Measurements on BN (F-43m) find a volume of 5.91 Å³/atom (diffraction). LDA gives BN (space group P-6m2) a cell volume per atom of 8.6 A^3/atom.
PBE gives Ni2AuAg (space group No. 12) a cell volume per atom of 14.5 A^3/atom.
SevenNet-0 (machine-learned potential) predicts that TiV3O8 (space group No. 71) has a cell volume per atom of 10.4 A^3/atom.
rigid-ion Morse (force field) predicts that GeSiO4 (space group Cmmm) has a cell volume per atom of 8.9 A^3/atom.
PBEsol predicts that Ag2IBr (space group P4/mmm) has a cell volume per atom of 24.9 A^3/atom.
AM05 gives Si7Ge (space group No. 215) a cell volume per atom of 20.4 A^3/atom.
PET-OMat-S (machine-learned potential) gives SrAgCoAs2 (space group No. 129) a cell volume per atom of 19.4 A^3/atom.
PBEsol gives Sc2Nb2Al3GaSb4 (space group No. 8) a cell volume per atom of 19.3 A^3/atom.
PBEsol predicts that Re2SiGe (space group P21) has a cell volume per atom of 14.1 A^3/atom.
PBE+D3(BJ) predicts that BiSb3STe5 (space group Cm) has a cell volume per atom of 30.5 A^3/atom.
As measured, SrPb3 (P4/mmm) has a volume of 30.84 Å³/atom (diffraction). WC gives SrPb3 (space group No. 221) a cell volume per atom of 30.8 A^3/atom.
Experimentally, SnO2 (P42/mnm) has a volume of 11.92 Å³/atom (diffraction). PBE gives SnO2 (space group P3221) a cell volume per atom of 18.3 A^3/atom.
r2SCAN+rVV10 predicts that GeSiC2 (space group No. 187) has a cell volume per atom of 15.1 A^3/atom.
PBE gives FeSbO4 (space group No. 109) a cell volume per atom of 11.3 A^3/atom.
In the lab, CaMg2Bi2 (P-3m1) shows a volume of 29.76 Å³/atom (diffraction). PET-OMAD-S (machine-learned potential) gives CaMg2Bi2 (space group No. 164) a cell volume per atom of 29.4 A^3/atom.
r²SCAN predicts that Hf3N4 (space group No. 220) has a cell volume per atom of 15.4 A^3/atom.
LAK gives Na2BrCl (space group No. 123) a cell volume per atom of 23.5 A^3/atom.
Experimentally, Rb2HfF6 (P-3m1) has a volume of 17.43 Å³/atom (diffraction). PBE gives Rb2HfF6 (space group No. 164) a cell volume per atom of 18.4 A^3/atom.
Experiment gives AlCu (C2/m) a volume of 14.03 Å³/atom (diffraction). PBEsol gives AlCu (space group No. 187) a cell volume per atom of 13.2 A^3/atom.
PBE gives Mg2Zn2Si4P5N3 (space group P1) a cell volume per atom of 16.2 A^3/atom.
PBE predicts that GeSnSiN4 (space group No. 8) has a cell volume per atom of 10.7 A^3/atom.
Measurements on Rb2PdC2 (P-3m1) find a volume of 26.30 Å³/atom (diffraction). PBE gives Rb2PdC2 (space group P-3m1) a cell volume per atom of 27.4 A^3/atom.
PBEsol predicts that CdAlGaTe4 (space group No. 82) has a cell volume per atom of 31.5 A^3/atom.
PBE predicts that KFe2As2 (space group No. 139) has a cell volume per atom of 19.9 A^3/atom.